Calculated properties

* ZnAlAsSe [R3m]: DFT-HSE06 theoretical band gap 2.4 eV
* O₆Ta₂V [P4₂/mnm], +3% isotropic strain within the (001) plane: DFT-r2SCAN (remark: not the ground state) theoretical band gap 0.4 eV
* potassium pentaselenide (K₂Se₅) [C2/m], pressurized to 1 GPa: DFT-PBEsol theoretical band gap 0.4 eV
* La2Ir5PtCd [Cm], at 5 GPa: vdW-DF-cx theoretical band gap 0.0 eV
* cesium lead iodide (CsPbI₃) [Cmcm]: HLE17 theoretical band gap 3.1 eV
* gallium(II) sulfide (GaS) [R-3m], [11-20] axis strained uniaxially by -1.2%: TASK theoretical band gap 2.8 eV [expt.: GaS (3-layer polytype, R-3m): band gap = 2.55 eV (film, room-temperature photoluminescence)]
* Bi₂In₂Se₅ [P-3m1]: r²SCAN+rVV10 theoretical band gap 0.0 eV
* AsCuK₄LiSb [Cm]: AK13 theoretical band gap 2.4 eV
* carbon diselenide (CSe₂) [P4₂/mnm], at 2 GPa, initial structure P41212: HSE06+D3 theoretical band gap 2.2 eV
* Au₂BaSi [P6₃/mmc], constrained to the BaNi₂Si lattice: HISS theoretical band gap 0.0 eV
* inverse perovskite GeOSr₃ [Pnma], -0.75% isotropic strain within the (001) plane: sX-LDA theoretical band gap 0.4 eV
* indium monoselenide (InSe) [C2/m], [100] axis strained uniaxially by -1%: HSE06+D3 theoretical band gap 1.8 eV [expt.: unstrained InSe (R3m): band gap = 1.35 eV (at an unstated temperature, from exciton peaks in transmission)]